Simulation summary

B1 aluminium nitride, -2% equibiaxial strain in (111) | DFT (PBEsol) | volume per atom: 8 Å^3/atom; vs measured: unstrained AlN (P63mc): volume = 10.43 Å³/atom (diffraction)
19H-SiC in P3m1 | DFT (PBEsol) | volume per atom: 10 Å^3/atom; vs measured: volume = 10.34 Å³/atom (diffraction)
ZnTi₄GeC₂ in P6̄m2, No. 187 | DFT (PBEsol) | volume per atom: 13 Å^3/atom
zirconium silicon sulfide in P4/nmm, No. 129, -1.2% equibiaxial strain in (001) | DFT (PBEsol) | volume per atom: 16 Å^3/atom; vs measured: unstrained ZrSiS (P4/nmm): volume = 16.95 Å³/atom (diffraction)
ZnMnSe₂ in C2/m, No. 12, +1% equibiaxial strain in (001) | DFT (PBEsol) | volume per atom: 19 Å^3/atom
Ge3Sn in P-4m2 | DFT (PBE) | volume per atom: 27 Å^3/atom
molybdenum in Im3̄m, No. 229, under 4.5 GPa | DFT (r2SCAN) | volume per atom: 15 Å^3/atom; vs measured: Mo (Im-3m) at ambient pressure: volume = 15.59 Å³/atom (diffraction)
PbSnMoO6 in P312 | DFT (r2SCAN) | volume per atom: 14 Å^3/atom
Pt₂FeMn in I4̄m2, No. 119 | WC | volume per atom: 14 Å^3/atom
Mo₃ZrS₈ in Pmm2, No. 25, -2.4% equibiaxial strain in (010) | GFN1-xTB (tight binding) (remark: doubtful: it relaxed to a cell whose proportions differ from the given one's by over 8%) | volume per atom: 18 Å^3/atom
Cu₂P₂S₇ in C2/m, No. 12 | DFT (PBEsol) | volume per atom: 20 Å^3/atom
zirconium(IV) silicate in Cmmm, No. 65, under 6 GPa | DFT (PBE) | volume per atom: 10 Å^3/atom; vs measured: ZrSiO4 (I41/amd) at ambient pressure: volume = 10.97 Å³/atom (diffraction)
ordered In₀.₂Al₀.₈Sb in R3m, No. 160, under 3 GPa | PET-OMat-S (machine-learned potential) | volume per atom: 30 Å^3/atom
Zn₅MgS₄Te₂ in P3m1, No. 156, +1.5% equibiaxial strain in (0001) | DFT (PBEsol) | volume per atom: 23 Å^3/atom
CaRb₂H₄ in I4/mmm, No. 139, -2% equibiaxial strain in (110) | WC | volume per atom: 20 Å^3/atom; vs measured: unstrained CaRb2H4 (I4/mmm): volume = 21.43 Å³/atom (diffraction)
ordered TiSi₀.₅Ge₁.₅ in C222, No. 21, +1% equibiaxial strain in (001) | MACE-MPA-0 (machine-learned potential) | volume per atom: 16 Å^3/atom